Formula & Symmetry & Case & experiment & Functional & Remark & Result \\
\hline
Ru₄NiCo₃ & No. 229 & same cell size and shape as Co₃NiMn₄ & - & HSEsol & - & net magnetization 1.97 μB/atom \\
SbS₂ & No. 12 & biaxial ε∥ = -1%, (001) plane & - & DFT-LDA & - & volume per atom 21.6 Å³ per atom \\
WTi₂Si₆ & No. 21 & - & - & DFT (r2SCAN) & - & formation enthalpy -0.47 eV atom⁻¹ \\
CuCa₂Si & No. 38 & - & - & DFT (r2SCAN) & - & formation enthalpy -0.36 eV atom⁻¹ \\
ordered AgSi₀.₅Sn₀.₅ & No. 123 & - & - & r2SCAN+SOC & - & N(E) within ~0.2 eV of EF 0.328 states/eV per atom \\
Ga₂AuCu₃Ca₄ & No. 8 & - & - & DFT (r2SCAN) & - & lowest optical phonon frequency at Γ (imaginary shown as negative) 62.53 1/cm \\
InAuZr₄N₂ & No. 187 & - & - & DFT (r2SCAN) & - & N(E) within ~0.2 eV of EF 0.423 states/eV per atom \\
NbAg₂LiSeS₃ & No. 8 & - & - & DFT (r2SCAN) & - & harmonic average of the effective mass of holes over crystal directions 0.812 m₀; highest phonon frequency at q = 0 for the cell used in the calculation 438.8 1/cm; energy of mixing ΔE_mix (reference states: LiAg₂NbSe₄ and LiAg₂NbS₄, both in space group P4̄2m) -1.971 meV atom⁻¹ \\
Al₂CuRu & No. 65 & - & - & hybrid DFT (HSE06) & doubtful: it includes the strain energy of another functional's geometry & formation enthalpy -0.63 eV atom⁻¹ \\
WIn₂O₆ & No. 162 & - & - & SevenNet-0+D3(BJ) (machine-learned potential) & - & Hill-averaged shear modulus GH 81.88 GPa; polycrystalline Young's modulus (Hill) 215.2 GPa; C11 307.7 GPa; C12 158.8 GPa; C13 146.9 GPa; C33 236.1 GPa \\
Y₂O₃ & No. 194 & - & Y2O3 (Ia-3): volume = 15.07 Å³/atom (298 K, diffraction) & MS-PBEl & - & volume per atom 15.5 Å³ per atom \\
ordered Hf₀.₂₅Zr₀.₇₅MoN & No. 107 & - & - & DFT (r2SCAN) & - & formation enthalpy -1.28 eV atom⁻¹ \\
In₂Zn₂NiPdNb₂ & No. 115 & - & - & r2SCAN+rVV10 & - & N(E) within ~0.2 eV of EF 0.768 states/eV per atom \\
Cd3ZnSe3Te & Cm & +1.5% uniaxial strain along [100], other dimensions held & - & DFT (PBEsol) & - & lowest optical phonon frequency at Γ (imaginary shown as negative) 30.46 1/cm \\
CaHSCl & No. 186 & - & - & HSE06+BSE & - & binding energy of the lowest zero-momentum exciton 1.294 eV; lowest bright exciton energy 4.002 eV; RI at 589 nm (incl. excitons) 1.926 \\
ScLaSe₂ & No. 160 & - & - & mBEEF & - & volume per atom 24.5 Å³ per atom \\
RhPt & P4/mmm & - & - & hybrid DFT (HSE06) & doubtful & avg. Fermi velocity vF 4.642 10⁵ m/s \\
Fe₂LiIO₆ & No. 146 & - & - & DFT-LDA & - & maximum atom-resolved spin moment 3.461 μB \\
NaIBr₆ & No. 148 & - & - & PET-MAD-S 1.6+D3(BJ) (machine-learned potential) & - & compression modulus 17 GPa \\
AlPOSe₃ & No. 1 & - & - & r2SCAN+D3(BJ) & without LO-TO splitting & highest-frequency Γ mode without LO–TO splitting 965 1/cm \\
ordered Zn₀.₅Hg₀.₅Te & No. 156 & (112̄0) in-plane biaxial strain of +3%, no out-of-plane cell relaxation & - & SevenNet-l3i5 (machine-learned potential) & - & lowest optical phonon frequency at Γ (imaginary shown as negative) 21.84 1/cm \\
GaCdSc & No. 187 & - & - & DFT-LDA & - & N(E) within ~0.2 eV of EF 0.662 states/eV per atom; avg. Fermi velocity vF 4.582 10⁵ m/s \\
PtPd₂Rh₃O₆ & No. 12 & - & - & r2SCAN+rVV10 & - & N(E) within ~0.4 eV of EF 0.181 states/eV per atom \\
GaInScN₃ & No. 156 & - & - & hybrid DFT (HSE06) & - & theoretical lowest direct bandgap 2.889 eV \\